Calculated properties

DFT (r2SCAN) gives AlBP2 in P-4m2, tetragonal a heat of formation of -0.34 eV/atom.
DFT (r2SCAN) gives Zn5S3SeTe in Imm2, orthorhombic (remark: doubtful) a hole effective mass mh* harmonically averaged over directions of 0.492 m0.
MACE-MPA-0 (machine-learned potential) gives Sn4Cu2AuCo in P2/m, monoclinic (biaxially strained by -3% in the (001) plane) a volume per atom of 19.3 Å³/atom.
DFT (r2SCAN) predicts that Li5PS4Cl2 in Amm2, orthorhombic (biaxially strained by +1% in the (001) plane) (remark: doubtful) has a hole effective mass mh* harmonically averaged over directions of 1.601 m0.
DFT (r2SCAN) predicts that NiAs-type MoN has a length of lattice vector a of 2.853 Å, a c-axis length of 5.675 Å, a ρ of 9.125 g/cm3 and a mean nearest-neighbour (NN) spacing of 2.174 Å. Measurements on MoN (phase not stated) find a density of 9180 kg/m³.
DFT (PBEsol) predicts that AuInS3 in Cc, monoclinic (biaxially strained by -0.75% in the (001) plane) has a length of lattice vector a of 5.836 Å, a unit-cell edge length b of 12.53 Å, a c-axis length of 6.444 Å, a ρ of 5.936 g/cm3, a mean nearest-neighbour (NN) spacing of 2.398 Å and a minimum first-shell distance around S of 2.345 Å.
DFT (r2SCAN) gives CrO in P42/mmc, tetragonal (biaxially strained by -1.6% in the (001) plane) a length of lattice vector a of 2.890 Å, a c-axis length of 5.439 Å, a ρ of 4.969 g/cm3, a mean nearest-neighbour (NN) spacing of 1.984 Å, a minimum first-shell distance around Cr of 1.984 Å and a d_max from Cr to its first coordination shell of 1.984 Å.
PET-MAD-S 1.6 (machine-learned potential) gives MgS in P63mc, hexagonal a volume per atom of 22.7 Å³/atom. As measured, MgS (Fm-3m) has a volume of 17.61 Å³/atom (diffraction).
DFT (PBEsol) predicts that Ba2PCl in R-3m, rhombohedral (biaxially strained by +1.5% in the (10-10) plane) (remark: without LO-TO splitting) has a highest-frequency Γ mode without LO–TO splitting of 222 1/cm.
DFT (LDA) predicts that In2BSb3 in I-4m2, tetragonal has a ρ of 6.152 g/cm3, a mean nearest-neighbour (NN) spacing of 2.557 Å, a length of lattice vector a of 4.183 Å, a c-axis length of 18.69 Å and a mean B-site bond distance (CN = 4) of 2.394 Å.
PET-OMat-S (machine-learned potential) predicts that NbZrSiGe in Pmm2, orthorhombic has a G_Hill of 39.96 GPa, a VRH Young's modulus of 108.8 GPa, a VRH Poisson's ratio of 0.361, a polycrystalline longitudinal sound velocity of 5.253 km/s, a polycrystalline shear wave velocity of 2.448 km/s and a ΘD (elastic) of 314.7 K.
DFT (PBE) predicts that β-quartz SiO2 (+2.4% biaxial (10-10) strain at constant perpendicular cell length) has a calculated band gap of 5.20 eV. In the lab, unstrained SiO2 (phase not stated) shows a band gap of 9.0 eV (indirect).